GGA-PBEsol predicts that Cr2Tl in I4/mmm has a DOS within ~0.2 eV of E_F of 0.926 states/eV per atom and a mean Fermi speed of 2.970 10⁵ m/s. r²SCAN predicts that a (11-20)-oriented surface of TiNbN2 in No. 187 (film 5.8 angstroms in thickness) has a workfunction of 4.05 eV. GGA-PBE predicts that ZrPtSi in F-43m has a heat of formation of -1.03 eV/atom. LAK predicts that Li3Cl2I in No. 139 has a theoretical lowest direct bandgap of 5.759 eV. When Fe3Pt (Pm-3m) is measured, the ordered moment is 2.7 μB (for Fe). GGA-PBEsol gives L12 Fe3Pt in No. 221 a DOS within ~0.4 eV of E_F of 1.117 states/eV per atom, an electron spin polarization in an energy window around E_F of -39.00 % and a maximum site-projected spin moment of 2.658 Bohr magnetons. optB88-vdW predicts that a neutral S self-interstitial (S(i)) in CdI2-type HfS2 (27-atom cell, S-rich growth conditions) (remark: doubtful: it includes the strain energy of another functional's geometry) has a defect formation enthalpy ΔH_f of 1.72 eV. GGA-PBEsol predicts that SiGeCO6 in No. 3 (remark: doubtful: it includes the strain energy of another functional's geometry) has a Si2GeO6–GeC2O6 mixing energy (C222 endmembers as reference) of -25.99 meV/atom. revTPSS gives an atomically thin sheet of W2MoTeS3Se2 a heat of formation of -0.65 eV/atom. HSE06@PBE gives InGaAl2O6 in No. 8 a theoretical maximum bandgap in the neighbourhood of the Fermi energy of 4.483 eV and a theoretical energy of the lowest unoccupied state relative to the highest occupied state of 4.483 eV. PET-OMAD-S (machine-learned potential) predicts that Bi3Sb in No. 8 has a compression modulus of 37 GPa. GGA-PBE predicts that a (100)-oriented surface of PdNiGe2 in No. 31 (film 3.6 angstroms in thickness) has a surface energy σ of 1.00 J/m^2. MACE-MPA-0 (machine-learned potential) predicts that a (11-20)-oriented surface of Li2NbBiO6 in No. 148 (film 7.9 angstroms in thickness) has a surface energy σ of 0.72 J/m^2. r²SCAN+rVV10 predicts that a (100)-oriented surface of TiSi in No. 65 (film 3.6 angstroms in thickness) (remark: doubtful: it includes the strain energy of another functional's geometry) has a surface energy σ of 1.86 J/m^2. GGA-PBE predicts that ZrNb2Ga9 in No. 12 has a DOS within ~0.4 eV of E_F of 0.227 states/eV per atom. Experiment gives undoped HgGa2Se4 (defect chalcopyrite, I-4) a band gap of 1.95 eV (298 K). LDA predicts that a neutral Hg antisite on the Ga site (Hg(Ga)) (site 1 of 2) in defect chalcopyrite HgGa2Se4 in No. 82 (simulation box of 35 atoms) has a theoretical maximum bandgap in the neighbourhood of the Fermi energy of 0.695 eV and a theoretical energy of the lowest unoccupied state relative to the highest occupied state of 0.000 eV. In experiments on bulk BiOCl (P4/nmm), the smallest direct gap is 3.5 eV (298 K, optical absorption). HSE06@PBE gives a sheet of tetragonal BiOCl in P4/nmm (1 layer) a theoretical lowest direct bandgap of 4.713 eV. GGA-PBE gives InGaSbAs in No. 156 a cell parameter a of 4.372 Å and a c of 7.205 Å. HSE gives the neutral As vacancy (V(As)) in InAs in No. 44 (biaxially strained by +2.25% in the (110) plane, cell of 32 atoms) (remark: doubtful) a total spin moment per cell of 1 Bohr magnetons. PBE+D3(BJ) predicts that a Cd-on-Al substitution (Cd(Al)) (site 3 of 4) in ordered AlSe0.75S0.25 in No. 156 (1/16 substitution) has a substitution energy E_sub of 1.41 eV. LAK gives a Sb-on-Ge substitution (Sb(Ge)) in a sheet of GeCrTe3 (1/6 substitution) (remark: doubtful: it includes the strain energy of another functional's geometry) a substitution energy E_sub of 0.64 eV. HSE predicts that a (100)-oriented surface of GaAl2As3 in No. 44 (film 6.0 angstroms in thickness) has an E_vac − E_CBM of 4.84 eV. In experiments on NbN (P63/mmc), the volume is 10.55 Å³/atom (diffraction). r²SCAN gives anti-NiAs-type NbN an atomic volume of 10.7 Å³/atom. optB86b-vdW gives the (010) surface of Fe3Ni in Cmmm (5.8 Å film) a DOS within ~0.2 eV of E_F of 0.933 states/eV per atom, an electron spin polarization in an energy window around E_F of -55.61 % and a maximum site-projected spin moment of 2.752 Bohr magnetons. GGA-PBEsol gives an atomically thin sheet of Sn2Pt2Se7S (remark: doubtful) an electron effective mass m* of 0.76 m_0.